Simulation summary

ZrOsSe (F4̄3m) by r²SCAN+rVV10 => E_form -0.38 eV/atom
PdSn2 (I41/acd) by r2SCAN meta-GGA => E_form -0.33 eV/atom [experimental value: formation enthalpy -150 kJ/mol (at 300 K, by direct drop calorimetry)]
AcMoO₃ (Pnma) by r²SCAN+U => E_form -2.94 eV/atom
LiRhIrSb (P4/nmm), without spin polarization by r2SCAN meta-GGA => E_form -0.45 eV/atom
AlB2-type titanium diboride (P6/mmm) by r²SCAN+rVV10 => E_form -1.13 eV/atom [experimental value: formation enthalpy -328 kJ/mol, or -1.13 eV/atom (298 K, calorimetry)]
NaSbO₃ (sodium antimonate) (Fddd) by HSE06 hybrid DFT => E_form -1.58 eV/atom
SnTaO₂F₃ (P2₁/m), without spin polarization by r²SCAN+rVV10 => E_form -2.84 eV/atom
Cr₂O₂F₃ (C2/c) by r²SCAN+U => E_form -2.60 eV/atom
Na₅Mn₆Pd₁₂O₃₆ (Cm) by r²SCAN+U => E_form -1.13 eV/atom
α-beryllium iodide (Ibam) by r²SCAN+rVV10 => E_form -0.64 eV/atom [experimental value: BeI2 (phase not stated): formation enthalpy -192.5 kJ/mol, or -0.665 eV/atom (298.15 K)]
LiOH (lithium hydroxide) (P4/nmm) by r²SCAN+D4 => E_form -1.66 eV/atom [experimental value: formation enthalpy -484.9 kJ/mol (tetragonal, 298 K)]
K2CrSe2 (Cmc21) by DFT (PBE) => E_form -0.81 eV/atom
SrSiO3 (P212121) by DFT (PBE) => E_form -2.96 eV/atom [experimental value: SrSiO3 (C2/c): formation enthalpy -1601 kJ/mol (298 K)]
ferroelectric cesium dihydrogen arsenate by r2SCAN meta-GGA => E_form -1.47 eV/atom
W₄CoC₂P₂ (P4̄m2) by r2SCAN meta-GGA => E_form -0.10 eV/atom
NaSnVO₄ (Imma) by r2SCAN meta-GGA => E_form -2.13 eV/atom
orthorhombic lanthanum chromite by DFT (PBE) => E_form -2.77 eV/atom [experimental value: formation enthalpy -1536 kJ/mol (298.15 K, from solid-state cell emf measured at 875-1175 K)]
LiLa₂TaO₆ (P2₁/c) by HSE06 hybrid DFT => E_form -3.23 eV/atom
AuPH (C2/c) by r2SCAN meta-GGA => E_form -0.03 eV/atom
BaMgSiSe₄ (Ama2) by r²SCAN+rVV10 => E_form -1.39 eV/atom
Nb₅AuBeGe (Fmmm) by r2SCAN meta-GGA => E_form -0.28 eV/atom
EuAu₂ (Imma) by r2SCAN meta-GGA => E_form -0.82 eV/atom
ErCu2In (Fm-3m) by DFT (PBE) => E_form -0.33 eV/atom
Cs₂TlScF₆ (I4/m) by r2SCAN meta-GGA => E_form -3.34 eV/atom
tetragonal pentamolybdenum trisilicide (I4/mcm) by DFT (PBE) => E_form -0.40 eV/atom [experimental value: formation enthalpy -74.1 kcal/mol (298 K)]
Li₂Mn₃O₇ (C2/m) by PBE+U => E_form -1.88 eV/atom
La₄O₄TeSe₂ (Amm2) by r2SCAN meta-GGA => E_form -3.06 eV/atom
Li₉Zn₉Pb₂ (I4̄) by r2SCAN meta-GGA => E_form -0.23 eV/atom
KTlAlF₅ (Amm2) by r2SCAN meta-GGA => E_form -3.17 eV/atom
La₂CoAl₆ (Fm3̄m) by DFT (PBE) => E_form -0.45 eV/atom
K₂OsTaO₆ (P6₃/mmc) by r2SCAN meta-GGA => E_form -2.19 eV/atom
NaAlH₄ (sodium alanate) (Cmc2₁), without spin polarization by r2SCAN meta-GGA => E_form -0.19 eV/atom [experimental value: NaAlH4 (I41/a): formation enthalpy -27 kcal/mol (298 K, crystalline)]